[HSE06] Ag8Sb (I4/mmm), (100) surface, 8.7 Å film (remark: doubtful): work function φ = 4.2 eV
[GAM] CaLaSi2 (Cmcm), (001) surface, 13.1 Å film: work function φ = 3.6 eV
[r2SCAN] MoHfSb₄ (Cm), (0 1 0) face, slab thickness = 5.4 Å: work function φ = 4.3 eV
[PBEsol] C40 TaSi2 (P6422), (11-20) surface, 3.2 Å film: work function φ = 4.5 eV; vs observed: TaSi2 (P6422): work function = 4.75 eV
[r2SCAN] Ag₂AuSr (R3m), (112̄0) face, slab thickness = 7.0 Å (remark: doubtful): work function φ = 3.7 eV
[r2SCAN] Sn₂In₃PtY₃ (P6̄2m), (101̄0) face, slab thickness = 6.5 Å (remark: doubtful): work function φ = 3.6 eV
[r2SCAN+SOC] IrB3 (P63/mmc), (11-20) surface, 4.4 Å film: work function φ = 5.3 eV
[PBEsol] Ga₂Ni₅Sb (I4/mmm), (1 0 0) face, slab thickness = 5.6 Å: work function φ = 4.7 eV
[LDA] AlNiP (F4̄3m), (1 1 0) face, slab thickness = 11.5 Å: work function φ = 4.6 eV
[r2SCAN] Ni₂Co₂Fe (I4mm), (1 1 0) face, slab thickness = 3.5 Å: work function φ = 4.6 eV
[HLE17] WNb, film, in (111) orientation,, ~7 Å thick, outermost Nb replaced by Mo: work function φ = 4.5 eV
[r2SCAN] Ta2NbC3 (P-3m1), (10-10) surface, 5.4 Å film: work function φ = 4.2 eV
[N12] GaCu₂La₂ (P4/mbm), (1 0 1) face, slab thickness = 7.0 Å: work function φ = 2.5 eV
[HSE06] AlIn₂Sb₃ (Cmc2₁), (0 1 0) face, slab thickness = 9.1 Å: work function φ = 4.4 eV
[BEEF-vdW] AlPd₄Sc₅ (P4/mmm), (1 1 0) face, slab thickness = 9.3 Å: work function φ = 3.8 eV
[HSE06] Pt₈Ir (I4/mmm), (0 0 1) face, slab thickness = 5.8 Å: work function φ = 5.8 eV
[optB88-vdW] Pd6Ag5Bi (Cmmm), (010) surface, 18.7 Å film: work function φ = 4.9 eV
[HISS] Sn₂AuSb (R3̄m), (112̄0) face, slab thickness = 4.2 Å (remark: doubtful): work function φ = 4.7 eV
[r2SCAN] Rh₂Zr (Pnma), (1 0 0) face, slab thickness = 5.5 Å: work function φ = 3.8 eV
[HSE12s] AgCuSn (F-43m), (110) surface, 10.7 Å film: work function φ = 4.4 eV
[r2SCAN] Zr₅C₄ (R3̄m), (101̄1) face, slab thickness = 8.6 Å: work function φ = 3.3 eV
[LDA] IrZr₂ (I4/mcm), (1 0 1) face, slab thickness = 6.4 Å: work function φ = 4.1 eV
[PBEsol] BiAu₂Y₂ (P4/mbm), (1 0 0) face, slab thickness = 11.8 Å: work function φ = 3.6 eV
[HSE06] Zr8C3N2 (C2/m), (110) surface, 16.7 Å film: work function φ = 3.1 eV
[LDA] InScSr, film, in (100) orientation,, film thickness ~7 Å, plane indexed on the ordered lattice, Al replacing the outermost In atoms: work function φ = 3.4 eV
[PBEsol] MoTi₂Ge₂Si₄ (C222), (0 0 1) face, slab thickness = 19.6 Å: work function φ = 3.8 eV
[HISS+SOC] Sn₃GaSc₂, film, in (001) orientation,, ~8 Å thick, indexed on the ordered crystal's axes: work function φ = 4.3 eV
[BLYP] AlZnLa (C2/m), (1 1 0) face, slab thickness = 3.9 Å: work function φ = 2.4 eV
[r2SCAN] OsKOCl₄ (C2/m), freestanding sheet, 2 monolayers: work function φ = 7.0 eV
[LDA] GaZr₂ (P6₃/mmc), (101̄0) face, slab thickness = 12.5 Å: work function φ = 4.0 eV
[HSE06] AlCr₄, film, in (110) orientation,, ≈9-Å-thick layer, film plane {310} in the underlying cubic frame, outermost Cr exchanged for V: work function φ = 3.8 eV
[optB88-vdW] GaAg₃Sr (I4mm), (1 0 0) face, slab thickness = 9.4 Å: work function φ = 3.8 eV